Calculated properties

Li2Ca3Mg2Al2N6 (P21/c), (10-1) surface by r2SCAN+rVV10 (remark: may be polar) → surface energy per unit area 1.55 J/m2
BaBePO₄F (P2₁/c) by r²SCAN → magnetic moment per atom 0.00 μB/atom
La2Bi4O8Te (P4/mmm) by r2SCAN+rVV10 → G 27 GPa, Young modulus 70 GPa
Rh₂LiO₄ (Pmn2₁) by r²SCAN → heat of formation -1.23 eV/atom
Sc₆Ge₇Br (Cmcm) by r2SCAN+rVV10 → atomic volume 19.2 Å^3/atom
(210)-oriented orthorhombic TiLa₂O₅ surface by r²SCAN → surface energy per unit area 0.66 J/m2
CrAlO₃ (R-3), start: r²SCAN by DFT (r2SCAN) → Eg (r2SCAN starting point of G0W0) 3.39 eV
ramsdellite-type titania by r2SCAN+U → bulk modulus 90 GPa [lab value: bulk modulus = 309 GPa (quasi-hydrostatic compression in a laser-heated diamond anvil cell)]
LaCoO3 (P-1) by r2SCAN+U (on a learned potential's structures, which DFT didn't relax again where its forces were small, with any size correction from that potential's own relaxations) (remark: here with no correction for the supercell's size) → Em (O vacancy, 3D) 0.69 eV
VBO₄ (P3₁21) by r2SCAN+U → G 40 GPa, Young modulus 88 GPa
aluminum (P4₁32) by r²SCAN → area-weighted mean surface energy from the Wulff construction 0.91 J/m2, flatness of the minimum-surface-energy crystal shape 1, crystal elongation from the Wulff construction 1, particle sphericity from the Wulff construction 0.99, formation energy of a 5 nm nanoparticle 0.191 eV/atom [lab value: Al (Fm-3m): mean surface energy = 1.14 J/m² (in ultra high vacuum or helium)]
Ta₇Ba₂O₉S (P4mm) by r²SCAN → heat of formation -2.46 eV/atom
Be₂CaN₂ (I4/mcm) by r²SCAN → magnetic moment per atom 0.00 μB/atom
TiGeO₄ (P2/c), point defect Fᵢ by the study of a defect (r2SCAN, against HSE06's band edges) → defect formation enthalpy at mid-gap EF under the growth conditions most favourable to the defect 3.93 eV, fluorine interstitial defect formation energy relative to the pure element, with the Fermi level at midgap 1.24 eV
(210)-oriented caesium chromate surface (Pnma), treated as non-magnetic by r²SCAN → surface energy per unit area 0.25 J/m2
CoSc2HfO6 (Ibca) by r2SCAN+U (remark: the magnetic order is undecided) → magnetic moment per atom 0.00 μB/atom